Simulation summary

B1 strontium telluride (biaxially strained by +2.4% in the (110) plane, cell otherwise fixed) was studied in GGA-PBE, where its orientationally averaged effective hole mass (harmonic average) equals 0.364 m₀, its strain energy equals 9.742 meV per atom and its mean in-plane stress (negative in compression) equals 1.665 GPa.

Within GGA-PBEsol, anatase (titanium dioxide) is found to have an average volume per atom of 11.3 Å^3/atom. In the lab, TiO2 (I41/amd) shows a volume of 11.35 Å³/atom (298 K, diffraction).

Within r²SCAN, perovskite cesium cadmium fluoride (-1% (001) biaxial strain) is found to have a strain energy of 1.893 meV per atom and a mean in-plane stress (negative in compression) of -1.390 GPa.

cubic cadmium telluride (under uniaxial strain of -3% in the [001] direction) was studied in PET-OMat-S (machine-learned potential), where its average volume per atom equals 36.1 Å^3/atom. In experiments on unstrained CdTe (F-43m), the volume is 34.01 Å³/atom (diffraction).

Within GGA-PBEsol, AlGaP2 (P-4m2) is found to have a softest optical mode frequency at q = 0 (negative if unstable) of 116.9 cm⁻¹, an average lattice thermal conductivity at room temperature of 45.84 W/mK, a κL (⊥ c, 300 K) of 49.87 W/mK, a c-axis component of the lattice thermal conductivity tensor at room temperature of 37.80 W/mK and a direction-averaged lattice contribution to the thermal conductivity at room temperature with every element isotopically pure of 46.93 W/mK.

Within PET-OMAD-S (machine-learned potential), ordered Si0.75Ge0.25O2 (Immm, #71) is found to have an average volume per atom of 8.2 Å^3/atom.

Within GGA-PBEsol, face-centered cubic iridium is found to have a density of electronic states g(E) within roughly 0.4 eV on either side of the Fermi level of 0.942 states/eV per atom, a G_Hill of 243.4 GPa, a modulus of elasticity (Hill average) of 604.8 GPa, an elastic tensor component C11 of 651.8 GPa, an elastic tensor component C12 of 260.9 GPa and an elastic tensor component C44 of 281.9 GPa. Experimentally, Ir (Fm-3m) has a shear modulus of 214 GPa, a Young's modulus of 538 GPa (293 K), a C11 of 580 GPa (fcc, 298 K), a C12 of 252 GPa (0 K) and a C44 of 256 GPa (single crystal, 300 K).

hexagonal diamond Si (P63/mmc) (+3% biaxial strain in the (0001) plane, other dimensions held) was studied in PW91, where its strain energy equals 24.64 meV per atom and its mean in-plane stress (negative in compression) equals 5.886 GPa.

Within GGA-PBE, diamond (carbon) (+0.8% (001) biaxial strain) is found to have an orientationally averaged effective hole mass (harmonic average) of 0.341 m₀, a strain energy of 2.564 meV per atom and a mean in-plane stress (negative in compression) of 8.882 GPa. In experiments on unstrained C (diamond, Fd-3m), the hole mass is 1.1 m_e (300 K).

In (I4/mmm) was studied in GGA-PBEsol, where its phonon-limited basal-plane resistivity at room temperature equals 7.558 μΩ cm, its c-axis electron-phonon resistivity at room temperature equals 8.081 μΩ cm, its λ equals 0.926 and its mean free path of electrons at room temperature equals 9.433 nm. As measured, it has a resistivity of 8.3 μΩ cm (body-centred tetragonal, in the basal plane, 273 K), a resistivity of 8 μΩ cm (tetragonal, single crystal, along c, 298 K) and an electron–phonon coupling constant of 0.8 (recommended thermodynamic lambda).

InScY2N4 (P4mm, #99) was studied in WC, where its computed band gap equals 0.38 eV.

Zn2MgSSe2 (I-4m2, #119) was studied in GGA-PBE, where its orientationally averaged effective hole mass (harmonic average) equals 0.360 m₀, its G_Hill equals 23.33 GPa, its modulus of elasticity (Hill average) equals 61.50 GPa, its elastic tensor component C11 equals 96.00 GPa and its elastic tensor component C12 equals 25.74 GPa.